When sphalerite-type cadmium selenide (biaxial ε∥ = +2.4%, (110) plane) is calculated with AM05, the volume per atom is 29.3 Å³/atom. Experimentally, unstrained CdSe (P63mc) has a volume of 28.05 Å³/atom (diffraction).

When FeRuZn6 in Cmcm is calculated with SevenNet-0 (machine-learned potential), the volume per atom is 13.7 Å³/atom.

We ran GGA-PBEsol on Ta2CN in P3m1 and found that its volume per atom is 13.3 Å³/atom.

We ran HISS on Ti6PdIn in Pm-3 (at 1.5 GPa) and found that its volume per atom is 16.6 Å³/atom.

When Ge2SSe in Pmn21 is calculated with r2SCAN+rVV10, the volume per atom is 22.3 Å³/atom.

We ran r2SCAN+rVV10 on BiIn5Ag2Ni2 in No. 156 (biaxial ε∥ = -3%, (0001) plane) and found that its volume per atom is 20.4 Å³/atom.

We ran Stillinger-Weber (force field) on Cd2Zn4STe2Se3 in Cm (-3% biaxial strain in the (001) plane) and found that its volume per atom is 24.8 Å³/atom.

When AuVTi2 in No. 131 is calculated with PET-OMat-S (machine-learned potential), the volume per atom is 15.9 Å³/atom.

When NbSi2C3 in P3m1 (at 3 GPa) is calculated with r²SCAN, the volume per atom is 11.4 Å³/atom.

When B2 CoGa in Pm-3m (at 5 GPa) is calculated with WC, the volume per atom is 11.4 Å³/atom. In the lab, CoGa (Pm-3m) at ambient pressure shows a volume of 11.98 Å³/atom (diffraction).

When calcium oxide is calculated with PET-OMAD-S (machine-learned potential), the volume per atom is 13.5 Å³/atom. In experiments on CaO (Fm-3m), the volume is 13.97 Å³/atom (293 K, diffraction).

When Cu2N2C2SO in No. 6 is calculated with rev-vdW-DF2, the volume per atom is 15.7 Å³/atom.

When AlCoGe in No. 119 is calculated with GGA-PBEsol, the volume per atom is 14.3 Å³/atom.

We ran HSE06+D3(BJ) on C22H14N2 in No. 14 and found that its volume per atom is 9.1 Å³/atom. In the lab, it shows a volume of 9.59 Å³/atom (293 K, diffraction).

When TlMnF3 in Pm-3m (-2% uniaxial strain along [001]) is calculated with MACE-MPA-0 (machine-learned potential), the volume per atom is 16.1 Å³/atom.

We ran GGA-PBEsol on Si4GeSn3 in No. 156 and found that its volume per atom is 25.5 Å³/atom.